Calculated properties

Q: What does DFT-PBEsol give for KSr2O6I (R-3)?
A: The lowest optical phonon frequency at Γ (imaginary shown as negative) is 100.1 cm-1, the mean electronic dielectric constant ε_∞ is 3.324, the orientationally averaged refractive index in the long-wavelength limit is 1.823 and the refractive index difference n_e − n_o is 0.015.

Q: What does r2SCAN+D3(BJ) give for 3R-tungsten disulphide (R3m, rhombohedral) (at 1 GPa)?
A: The lowest optical phonon frequency at Γ (imaginary shown as negative) is 302.2 cm-1, the Tr(κ_L)/3 at 300 K is 133.0 W m-1 K-1, the phonon thermal conductivity κ_ph in the plane normal to c at 300 K is 196.7 W m-1 K-1, the c-axis phonon thermal conductivity κ_ph at T = 300 K is 5.466 W m-1 K-1 and the direction-averaged lattice contribution to the thermal conductivity at 300 K with every element isotopically pure is 185.7 W m-1 K-1.
In the lab, WS2 (P63/mmc) at ambient pressure shows a thermal conductivity of 53 W/(m K) (bilayer), a thermal conductivity of 124 W/(m K) (in the basal plane, 295 K) and a thermal conductivity of 2.9 W/(m K) (along c, 295 K, frequency-domain thermoreflectance).

Q: What does PET-MAD-S 1.6 (machine-learned potential) give for AsCs2F6Rb (Fm-3m, cubic)?
A: The lowest optical phonon frequency at Γ (imaginary shown as negative) is -64.56 cm-1.

Q: What does DFT-r2SCAN give for Mn2RhGe (P4/mmm)?
A: The lowest optical phonon frequency at Γ (imaginary shown as negative) is 139.9 cm-1.

Q: What does WC give for Li2RbSb (R-3m, rhombohedral)?
A: The lowest optical phonon frequency at Γ (imaginary shown as negative) is 45.41 cm-1.

Q: What does PET-OMat-S (machine-learned potential) give for SeZr2 (P63/mmc, hexagonal)?
A: The lowest optical phonon frequency at Γ (imaginary shown as negative) is 86.07 cm-1.

Q: What does r2SCAN+D4 give for ClO2Rb (Cmcm, orthorhombic)?
A: The lowest optical phonon frequency at Γ (imaginary shown as negative) is 27.68 cm-1, the mean electronic dielectric constant ε_∞ is 2.485 and the orientationally averaged refractive index in the long-wavelength limit is 1.577.

Q: What does DFT-PBEsol give for Fr2NaAlF6 (Fm-3m)?
A: The lowest optical phonon frequency at Γ (imaginary shown as negative) is 64.95 cm-1, the mean electronic dielectric constant ε_∞ is 2.445, the orientationally averaged refractive index in the long-wavelength limit is 1.564 and the refractive index difference n_e − n_o is 0.000.